Computed values

Li2CoN (lithium cobalt nitride) in P-3m1 | DFT (r2SCAN) | shear modulus 45 GPa | Young's modulus 112 GPa
Na2Ti5O10 (sodium titanium oxide) in Cmcm | DFT (r2SCAN) | density 3.43 g/cm³ | energy above competing phases 61 meV/atom | cohesive energy 6.20 eV/atom | states at Fermi level 0.23 per eV per atom
CuIn2Al2F15 (copper indium aluminum fluoride) in P21/c | r2SCAN+rVV10 | shear modulus 41 GPa | Young's modulus 93 GPa
Be2B2PN5 in C2 | DFT (r2SCAN) | bulk modulus 290 GPa
NiIrSb3 (nickel iridium antimonide) in Pnma | DFT (PBEsol) | net magnetic moment 0.0 μB/atom
CdSn4Te5 (cadmium tin telluride) in R-3m | r2SCAN+rVV10 | formation energy -0.3 eV/atom
Na3HI2 in Pnma | r2SCAN+rVV10 | hole self-trapping energy 0.69 eV | depth of the self-trapped hole's level 1.95 eV
Rb2AgVTe2Se2 in Fdd2 | r2SCAN+rVV10 | net magnetic moment 0.0 μB/atom
La3CuO2S3 in Pnma | hybrid DFT (HSE06) | calculated least direct gap 1.83 eV | calculated band gap with spin-orbit coupling 1.82 eV
NaLiCdGeO4 in Pc | DFT (r2SCAN) | calculated band gap 2.8 eV
Fe2Co4NiAl3 in R-3m | DFT (r2SCAN) | net magnetic moment 1.1 μB/atom
Hf5BN4 in I4/m, (110) facet | DFT (r2SCAN) | surface energy 2.1 J/m2
In8Bi intermetallic in I4/mmm | r2SCAN+rVV10 | volume 27 Å³/atom
PtCu8 intermetallic in P-3m1 | DFT (r2SCAN) | density 10.85 g/cm³ | energy above competing phases 1 meV/atom | cohesive energy 4.17 eV/atom | states at Fermi level 0.26 per eV per atom
Ti8N5 (titanium nitride) in P-4m2 | DFT (r2SCAN) | bulk modulus 220 GPa
As4O6 (arsenious oxide) in P63/mmc | r2SCAN+rVV10 | formation energy -1.3 eV/atom; vs expt.: As2O3 (phase not stated): formation enthalpy = -656.8 kJ/mol
Ni3InPbS2 (nickel indium lead sulfide) in R-3m | DFT (r2SCAN) | bulk modulus 78 GPa
Sb7P in R3m | r2SCAN+D4 | density 6.20 g/cm³ | energy above competing phases 58 meV/atom | states at Fermi level 0.11 per eV per atom
V2Si4O13 in C2 | r2SCAN+U | bulk modulus 53 GPa
RbBa4O4 (rubidium barium oxide) in I4/mmm | DFT (r2SCAN) | formation energy -2.3 eV/atom
Mg2ZnSeS2 in Cmc21, substitutional Cr impurity at the Mg site | r2SCAN, against HSE06's band edges | defect's donor level, below the conduction-band bottom 2.46 eV | depth of Cr's deepest level 1.35 eV | defect's acceptor level, above the valence-band top 2.83 eV
RuTe7S4O28 in P1 | hybrid DFT (HSE06) | calculated band gap 2.3 eV
BaHfN2 (barium hafnium nitride) in P4/nmm, (001) facet | HSE06, as a correction to r2SCAN+rVV10 | ionisation energy by HSE06 2.44 eV | electron affinity by HSE06 at the most stable face 0.19 eV
Y2C (yttrium hypocarbide) in P-3m1, (01-12) facet | DFT (r2SCAN) | work function 2.8 eV; vs expt.: Y2C (R-3m): work function = 2.9 eV (polycrystal, photoelectron spectroscopy)